compound  symmetry  system  method  remark  result  measured
stannite-type Cu2CdSiTe4  -  -  GW (G0W0 from PBEsol)  -  computed band gap 0.95 eV  -
NaBaTeF  P4/nmm  -  N12  -  static dielectric constant 12.3  -
CsIF  I4/mmm  -  HSE06  -  density 4.390 g/cm³; mean distance to the nearest neighbour 2.718 Å; lattice constant a 4.449 Å; lattice constant c 21.32 Å; mean distance from the I site to its 2 nearest neighbours 2.668 Å  -
Nb4S5Se3  P3m1  -  HSE06+D3(BJ)  -  density of states within about 0.4 eV of the Fermi level 0.600 states/eV per atom; shear modulus (Hill average) 28.31 GPa; Young's modulus (Hill average) 73.73 GPa; elastic constant C11 192.3 GPa; elastic constant C12 67.59 GPa; elastic constant C13 13.12 GPa  -
HfIr2B2 (hafnium iridium boride)  I4/mmm  -  PBEsol  -  lowest optical phonon at the zone centre (negative if imaginary) 104.2 cm⁻¹  -
CdZn3S4 (cadmium zinc sulfide)  R3m  -  PBEsol+U  -  computed band gap 1.55 eV  Cd0.25Zn0.75S (alloy, P63mc): band gap 3.2 eV (film, optical absorption)
AgCuGa2 intermetallic  I4/mmm  -  r2SCAN+D3(BJ)-ATM  -  density of states within about 0.2 eV of the Fermi level 0.309 states/eV per atom; mean Fermi velocity 10.99 10⁵ m/s; Drude plasma energy (mean over directions) 9.321 eV; Drude plasma energy (in the basal plane) 9.621 eV; Drude plasma energy (along c) 8.691 eV; resistivity times mean free path, ρλ (mean over directions) 7.377 10⁻¹⁶ Ω m²  -
Y2Si3Al3  Pmmm  -  MACE-MPA-0 (machine-learned potential)  -  shear modulus (Hill average) 43.86 GPa; Young's modulus (Hill average) 111.4 GPa; Poisson's ratio (Hill average) 0.270; longitudinal speed of sound in a polycrystal 5.998 km/s; transverse speed of sound in a polycrystal 3.367 km/s; elastic Debye temperature 422.5 K  -
anti-CdCl2-type Y2C  -  -  HSE06  without LO-TO splitting  highest zone-center phonon 400 cm-1  -
Ba4H4IBr3  I4mm  -  PET-MAD-S 1.6 (machine-learned potential)  -  shear modulus (Hill average) 16.85 GPa; Young's modulus (Hill average) 42.39 GPa; elastic constant C11 63.69 GPa; elastic constant C12 13.82 GPa; elastic constant C13 20.97 GPa; elastic constant C33 33.07 GPa  -
Mg4ZnS2Se3  Imm2  (001) plane strained biaxially by +1.5%  PBEsol  -  computed smallest direct gap 2.419 eV  -
tetragonal perovskite BaPbO3  -  +2% biaxial strain in (100), no Poisson relaxation  optPBE-vdW  -  energy relative to the unstrained cell 8.258 meV/atom; mean in-plane stress, positive in tension 4.138 GPa  -
Sn3Hg2PbS6 (tin mercury lead sulfide)  P-31m  -  HISS+SOC  doubtful: it relaxed to a cell whose proportions differ from the given one's by over 8%  volume 25.2 Å³/atom  -
SiBr3  R-3  at 2 GPa  HSE06+D3  without LO-TO splitting  highest zone-center phonon 574 cm-1  -
BeZn3S2Se2  Cmm2  (001) plane strained biaxially by -1%  PBEsol  -  energy relative to the unstrained cell 1.236 meV/atom; mean in-plane stress, positive in tension -1.036 GPa  -
Rh2In2Sn intermetallic  P-3m1  -  BLYP  -  volume 21.4 Å³/atom  -
ikunolite (Bi4S3)  -  -  PET-OMAD-S (machine-learned potential)  without LO-TO splitting  highest zone-center phonon 223 cm-1  -
NbRhPtPd intermetallic  I-4m2  -  HSE06  -  density of states within about 0.2 eV of the Fermi level 0.440 states/eV per atom; mean Fermi velocity 5.257 10⁵ m/s  -
CrB-type NiB  -  sheared by +3% between the [010] and [100] axes  r2SCAN  -  lowest optical phonon at the zone centre (negative if imaginary) 204.7 cm⁻¹  -
Pd5Pt intermetallic  P4/mmm  -  PBEsol  -  bulk modulus 219 GPa  -
KHF2  R-3m  -  r2SCAN  -  static dielectric constant 5.0  -
CaCo2Si2 (calcium cobalt silicide)  I4/mmm  -  PET-OMat-S (machine-learned potential)  -  formation energy -0.62 eV/atom  -
V3B4 (vanadium boride)  Immm  uniaxial [100] strain of +2%  r2SCAN  -  density of states within about 0.2 eV of the Fermi level 0.384 states/eV per atom; energy relative to the unstrained cell 6.320 meV/atom; uniaxial stress, positive in tension 11.91 GPa  -
SiGe  P3m1  -  revTPSS  -  formation energy 0.02 eV/atom  -